Benchmark for Co3(BO3)(PO4) (Cm)

### Volume
| source | value | notes |
|---|---|---|
| r2SCAN+U | 11.05 Å³/atom | calculated |
| measured | 11.00 Å³/atom | diffraction |